DFT results

NaMnO2 [Pmmn] was studied in r²SCAN+U, where its largest atomic moment equals 3.31 μB, its magnetisation equals 0.00 T and its lead of parallel spins over the best other order equals -75 meV per magnetic atom. Experimentally, NaMnO2 (C2/m) has an ordered moment of 2.92 μB (for Mn, neutron powder diffraction).
Ca3Hf2O7 [Cmcm] was studied in DFT-r2SCAN, where its computed band gap equals 4.44 eV.
orthorhombic AgAsSe [Pnma, no. 62] was studied in DFT-r2SCAN, where its volume equals 25.6 Å³/atom.
Within DFT-r2SCAN, the (010) enargite-type Cu3PSe4 surface is found to have a surface energy of 0.23 J/m2.
Within DFT-r2SCAN, monoclinic Sr2LuOsO6 [P2_1/c, no. 14] is found to have a formation energy of -2.77 eV/atom.
the (111) orthorhombic Cd2SnO4 surface [Pbam, no. 55] was studied in r²SCAN+rVV10, where its ionization potential equals 6.15 eV.
monoclinic Ni3FeS4 [C2/m, no. 12] was studied in DFT-r2SCAN, where its mean voltage with Li down to 0.05 V equals 1.83 V, its capacity for Li down to 0.05 V equals 595 mAh/g and its change of volume with Li down to 0.05 V equals 97 %.
The (11-1) surface of Y2Ir2Ge [C2/c] was studied in DFT-r2SCAN, where its work function equals 3.33 eV.